First-principles data

With r²SCAN+rVV10, we obtain for tetragonal FeRbSe2 (I-42d) a hole mass in the heaviest direction of 2.57 mₑ, a holes' distance to the next band at their edge of 0.49 eV, an electrons' least distance to the next band, among the states near their edge of 0.08 eV and a holes' least distance to the next band, among the states near their edge of 0.38 eV.

With r2SCAN, we obtain for cubic O3Rb3Sb (P213) a density of 4.23 g/cm³, an energy above competing phases of -96 meV/atom and a cohesive energy of 3.54 eV/atom.

Calculations on hexagonal AlAuNb (P63/mmc) with r²SCAN+rVV10 yield a net magnetic moment of 0.00 μB/atom.

With r2SCAN, we obtain for AlB2-type B2Sc (P6/mmm) a phonon-limited resistivity at 300 K along the best direction of 8.42 μΩ cm.

With r2SCAN, we obtain for trigonal Al2Cl2Te8Zr3 (P-3m1) a net magnetic moment of 0.00 μB/atom.

With r²SCAN+D4, we obtain for alpha-AlLiO2 a volume of 7.9 Å³/atom. When AlLiO2 (P41212) is measured, the volume is 10.43 Å³/atom (345 K, diffraction).

Calculations on Cs2PdI6 (I4/mmm) with HSE06 with spin-orbit coupling yield an inversion energy by HSE06 (negative if inverted) of 1.23 eV, a band gap by HSE06 with spin-orbit coupling of 0.84 eV and a topological band gap by HSE06 of 0.00 eV.

Calculations on karrooite (MgO5Ti2) (Cmcm) with HSE06 yield a theoretical band gap of 4.49 eV. Measurements on MgO5Ti2 (Cmcm) find a band gap of 3.6 eV (298 K).

Calculations on monoclinic CaGeP2S6 (Pc) with r²SCAN+rVV10 yield a volume of 21.8 Å³/atom.

With r2SCAN, we obtain for trigonal AsCHfTa (P-3m1) a density of 12.43 g/cm³, an energy above competing phases of 0 meV/atom, a cohesive energy of 7.12 eV/atom and a states at Fermi level of 0.15 per eV per atom.

Calculations on rock-salt SbSn (Fm-3m) with vdW-DF-cx yield a volume of 28.4 Å³/atom. Measurements on it find a volume of 28.79 Å³/atom (diffraction).

Calculations on monoclinic ClO4Ta (C2/m) with r²SCAN, of the electrons alone, at long wavelengths yield a birefringence of 0.519 and a refractive index of 2.012.

With r²SCAN+rVV10, we obtain for marcasite-type OsTe2 a net magnetic moment of 0.00 μB/atom.

With r2SCAN, we obtain for orthorhombic FeP3 (Pnma) a volume of 14.1 Å³/atom.

With r2SCAN, we obtain for MnP-type GeNi a formation energy of -0.26 eV/atom.

With r2SCAN, we obtain for Ba2ZnTeO6 (R-3m) a mean electron effective mass of 0.40 m_e.

With r²SCAN+rVV10, we obtain for cubic AsNa3S3 (P213) a density of 2.63 g/cm³, an energy above competing phases of -56 meV/atom and a cohesive energy of 3.26 eV/atom. When it is measured, the density is 2.47 g/cm³.

Calculations on wulfenite (PbMoO4) (I41/a) (start: r²SCAN) with G0W0 from r²SCAN yield a least direct gap by G0W0 from r2SCAN of 4.29 eV and an excess of the least direct gap over the band gap by G0W0 from r2SCAN of 0.12 eV.

With r²SCAN+rVV10, we obtain for RbThSe4 (Cmmm) a volume of 31.2 Å³/atom.

With r2SCAN, we obtain for calcite-type AlBO3 a volume of 7.9 Å³/atom. In the lab, it shows a volume of 7.91 Å³/atom (diffraction).

With PBEsol, we obtain for orthorhombic CuGeTi5W (Pmm2) a density of 7.71 g/cm³ and a states at Fermi level of 1.07 per eV per atom.

Calculations on monoclinic F12Hg3Rb2Sn2 (C2/m) with an independent-particle absorption spectrum (r²SCAN+rVV10, shifted to HSE06's gap) yield a birefringence at 589 nm of 0.647, a refractive index at 589 nm of 1.93 and a theoretical height of the onset of absorption above the band gap of 0.07 eV.

Calculations on Li2MgIn (F-43m) with r²SCAN, from the optical spectrum yield a plasma energy of the free electrons of 6.28 eV.

Calculations on rhombohedral KS2Sc (R-3m) with r²SCAN+rVV10 yield a volume of 22.7 Å³/atom. Experiment gives it a volume of 22.76 Å³/atom (292 K, diffraction).

With r²SCAN+rVV10, we obtain for monoclinic KSbTe2 (C2/c) a formation energy of -0.59 eV/atom.

With Slack's formula on PBEsol's elastic constants, we obtain for tetragonal Ac2La4O6Te3 (I4/mmm) a lattice thermal conductivity at 300 K by Slack's formula of 2.8 W/(m K).

Calculations on NdRu2Ir2B4 (I41cd) with r²SCAN+rVV10 yield a formation energy of -0.55 eV/atom.

Calculations on brucite Mg(OH)2 (P-3m1) with r²SCAN+rVV10 yield a density of 2.48 g/cm³ and an energy above competing phases of -20 meV/atom. Measurements on it find a density of 2.37 g/cm³.

Calculations on dolomite-type B2BaO6Sn with r2SCAN yield a rise of pressure for each kelvin at fixed volume and 300 K by r2SCAN of 0.92 MPa/K and an absolute value of the change of pressure for each kelvin at fixed volume and 300 K by r2SCAN of 0.92 MPa/K.

With r²SCAN+rVV10, we obtain for tetragonal BCsK2P2 (I4/mmm) a volume of 33.5 Å³/atom.

Calculations on tetragonal BaGa3Sn (I4mm) with r2SCAN yield a share of sunlight that a flat surface absorbs of 38 %, a plasmonic quality −ε1/ε2 at 250 nm of 1.12, a reflectance at 250 nm of 63 %, a transmittance of daylight through a film 10 nm thick of 16 %, a contrast of the reflectance between polarisations at 250 nm of 1 points and a ratio of the second-greatest to the greatest of the three principal plasma energies of 1.

With r2SCAN, we obtain for SbPO4 (P21/m) a hole mass in the heaviest direction of 2.42 mₑ, a holes' distance to the next band at their edge of 0.04 eV, an electrons' least distance to the next band, among the states near their edge of 0.00 eV, a holes' least distance to the next band, among the states near their edge of 0.00 eV, a distance from the electrons' edge to the other spin's of 0.00 eV and a distance from the holes' edge to the other spin's of 0.00 eV.